Computed values

LaTaO4 (lanthanum orthotantalate) (Pbca), -2.4% biaxial strain in the (001) plane / DFT (PBEsol) / mean electron mass: 0.55 m_e
PdRhV2 (P4/mmm) / r2SCAN meta-GGA / volume: 13.6 Å³/atom
B3AlSb3As (Pmm2) / PET-OMat-S (machine-learned potential) / elastic Debye temperature: 398.1 K
ordered Al0.6In0.4N (Immm), on the lattice of Sc3In2N5 / SevenNet-0 (machine-learned potential) / lowest optical phonon at the zone centre (negative if imaginary): -328.4 cm⁻¹
KRbTe5 (Cm) / r2SCAN meta-GGA / hole mass (harmonic mean over directions): 0.354 m_e / shear modulus (Hill average): 7.68 GPa / Young's modulus (Hill average): 19.84 GPa / Poisson's ratio (Hill average): 0.292 / longitudinal speed of sound in a polycrystal: 2.380 km/s
ordered Zr0.5Ti0.5O2 (P-421m), +2% uniaxial strain along [001], other dimensions held / DFT (PBEsol) (remark: without LO-TO splitting) / top optical phonon: 764 cm-1; vs experiment: unstrained Zr0.5Ti0.5O2 (alloy, Pbcn): highest zone-centre phonon = 799 cm⁻¹ (Raman spectroscopy)
GaCoSc2 (P4/mmm) / r2SCAN meta-GGA / volume: 17.3 Å³/atom
Sc2In3YN6 (P3m1) / DFT (PBEsol) / shear modulus (Hill average): 107.4 GPa / Young's modulus (Hill average): 270.4 GPa / elastic constant C11: 359.2 GPa / elastic constant C12: 112.5 GPa / elastic constant C13: 99.02 GPa
ordered Cd0.8Hg0.2S0.2Te0.8 (Cm) / SOGGA11 / mean electron mass: 0.15 m_e
AlMoV2 (P42/mmc), -1% uniaxial strain along [110] / DFT-LDA / density of states within about 0.2 eV of the Fermi level: 1.442 states/eV per atom
SnPdAg (F-43m), on the lattice of AgAuSn / PBEsol+SOC / density of states within about 0.2 eV of the Fermi level: 0.480 states/eV per atom / mean Fermi velocity: 9.177 10⁵ m/s
rhombohedral AlBiO3 (R3c), +2% biaxial strain in the (10-10) plane / DFT (PBEsol) / volume: 11.3 Å³/atom
Sn3ZnO4 (P4mm) / N12 (remark: doubtful: it includes the strain energy of another functional's geometry) / energy of formation: -1.24 eV/atom
In3Ag3Y2Gd (Amm2), +1% biaxial strain in the (001) plane / DFT (PBEsol) / density of states within about 0.2 eV of the Fermi level: 0.482 states/eV per atom / spin polarisation near the Fermi level: -7.43 % / largest spin moment on one atom: 6.812 μB / energy relative to the unstrained cell: 1.840 meV/atom / mean in-plane stress, positive in tension: 1.314 GPa
GaLa2Te (R-3m) / HSE06 hybrid DFT / lowest optical phonon at the zone centre (negative if imaginary): 93.92 cm⁻¹
NiLiNaRbO2 (I-4m2) / r2SCAN meta-GGA / lowest optical phonon at the zone centre (negative if imaginary): -510.9 cm⁻¹